We ran PBEsol on ZrAgGe (I4/mmm) (+1% uniaxial strain along [110]) and found that its atomic volume is 18.0 Å3/atom.
When SrSi (Cmcm) is measured, the volume is 27.64 Å³/atom (diffraction). We ran r²SCAN on strontium monosilicide (Pnma) and found that its atomic volume is 27.6 Å3/atom.